Simulation summary

We ran HSE06 on O substituting for F (site 2 of 6) in Ag3SbF12 [P-1] (1 in 24) and found that its calculated maximum gap around the Fermi energy is 1.635 eV, its calculated highest occupied to lowest unoccupied eigenvalue gap is 1.635 eV, its net spin magnetisation per cell is 1 μ_B and its largest on-site spin moment is 1.032 μ_B.

When a Ru-for-Cu substitution (Ru_Cu) in chalcopyrite CuGaSe2 [I-42d] (1-in-10 replacement) is calculated with r2SCAN0, the calculated maximum gap around the Fermi energy is 1.964 eV, the calculated highest occupied to lowest unoccupied eigenvalue gap is 1.964 eV, the net spin magnetisation per cell is 3 μ_B and the largest on-site spin moment is 2.231 μ_B. When undoped CuGaSe2 (I-42d) is measured, the band gap is 1.6 eV.

When the barium mercury tin sulfide BaHgSnS4 [Ama2] is calculated with HSE06, the calculated maximum gap around the Fermi energy is 2.907 eV and the calculated highest occupied to lowest unoccupied eigenvalue gap is 2.907 eV. As measured, it has a band gap of 2.77 eV (powder).

We ran HSE06 on a neutral Ga-on-Al antisite defect (Ga_Al) in Ga3Al2N2P3 [I-4m2] (50-atom supercell) and found that its calculated maximum gap around the Fermi energy is 0.722 eV and its calculated highest occupied to lowest unoccupied eigenvalue gap is 0.722 eV.

When a Pt-for-Nb substitution (Pt_Nb) in B-Nb2O5 [C2/c] (1-in-8 replacement) is calculated with DD-RSH-CAM, the calculated maximum gap around the Fermi energy is 3.821 eV, the calculated highest occupied to lowest unoccupied eigenvalue gap is 3.821 eV, the net spin magnetisation per cell is 1 μ_B and the largest on-site spin moment is 0.814 μ_B. As measured, undoped Nb2O5 (phase not stated) has a band gap of 3.48 eV.

We ran HSE06@PBE on Ta2NbSbO10 [Cm] and found that its calculated maximum gap around the Fermi energy is 4.250 eV and its calculated highest occupied to lowest unoccupied eigenvalue gap is 4.250 eV.

We ran HSE06 on Cu8Zn4Sn4SeS15 [Cm] and found that its calculated maximum gap around the Fermi energy is 1.283 eV and its calculated highest occupied to lowest unoccupied eigenvalue gap is 1.283 eV.

We ran rev-vdW-DF2 on TiSn2PtS8 [P-3m1] and found that its calculated maximum gap around the Fermi energy is 0.277 eV and its calculated highest occupied to lowest unoccupied eigenvalue gap is 0.277 eV.

When Sb substituting for Se (site 2 of 2) in Cu2Al2SSe3 [C2] (1 in 18) is calculated with DD-RSH-CAM, the calculated maximum gap around the Fermi energy is 1.360 eV, the net spin magnetisation per cell is 1 μ_B and the largest on-site spin moment is 0.387 μ_B.

We ran DD-RSH-CAM on RbAg3CdC6N6 [P312] and found that its calculated maximum gap around the Fermi energy is 5.950 eV and its calculated highest occupied to lowest unoccupied eigenvalue gap is 5.950 eV.

We ran HSE06+D3(BJ) on the titanium tin sulfide TiSn3S8 [P3m1] and found that its calculated maximum gap around the Fermi energy is 1.370 eV and its calculated highest occupied to lowest unoccupied eigenvalue gap is 1.370 eV.

When a neutral Sc-on-Y antisite (site 1 of 2) in Y2ScAlN4 [I-4] (40-atom cell) is calculated with HSE06, the calculated maximum gap around the Fermi energy is 3.310 eV and the calculated highest occupied to lowest unoccupied eigenvalue gap is 3.310 eV.